Computed values

formula; symmetry; system; method; result; lab value
ordered Hg0.5Zn0.5S; P-4m2; chlorine-on-sulfur substitution, sublattice concentration 1/16; vdW-DF3-opt1; "calculated maximum bandgap in the neighbourhood of the Fermi energy 0.357 eV; calculated energy of the lowest unoccupied state relative to the highest occupied state 0.000 eV"; -
RaSr3S4; Cmmm; neutral Sr vacancy (site 1 of 2), 32-atom cell; hybrid DFT (HSE06); "calculated maximum bandgap in the neighbourhood of the Fermi energy 2.762 eV; calculated energy of the lowest unoccupied state relative to the highest occupied state 0.079 eV; net magnetic moment of the simulation cell (spin only) 2 Bohr magnetons; maximum spin magnetic moment on a single atom 0.393 Bohr magnetons"; -
ordered CdSnP0.5As1.5; C2; -; hybrid DFT (HSE06); "calculated maximum bandgap in the neighbourhood of the Fermi energy 0.474 eV; calculated energy of the lowest unoccupied state relative to the highest occupied state 0.474 eV"; -
MgIn2SnAs4; I-42m; -; DFT (r2SCAN); "calculated maximum bandgap in the neighbourhood of the Fermi energy 0.592 eV; calculated energy of the lowest unoccupied state relative to the highest occupied state 0.592 eV"; -
HgZn5Se3Te3; Cm; -; hybrid DFT (HSE06); "calculated maximum bandgap in the neighbourhood of the Fermi energy 1.395 eV; calculated energy of the lowest unoccupied state relative to the highest occupied state 1.395 eV"; -
tritin tetroxide; P21/c; tellurium-on-tin substitution (3-fold site), sublattice concentration 1/12; LDA+U+SOC; "calculated maximum bandgap in the neighbourhood of the Fermi energy 0.754 eV; calculated energy of the lowest unoccupied state relative to the highest occupied state 0.754 eV"; Sn3O4 (P21/c): band gap 2.46 eV (powder, nanostructure, UV-vis diffuse reflectance)
InGa2AlP4; P3m1; neutral Al vacancy, 32-atom cell; HSE12s; "calculated maximum bandgap in the neighbourhood of the Fermi energy 1.365 eV; calculated energy of the lowest unoccupied state relative to the highest occupied state 0.000 eV"; -
KIBr6; P-1; neutral oxygen in an interstitial position, 24-atom supercell; DFT-PBEsol; "calculated maximum bandgap in the neighbourhood of the Fermi energy 1.678 eV; calculated energy of the lowest unoccupied state relative to the highest occupied state 1.678 eV"; -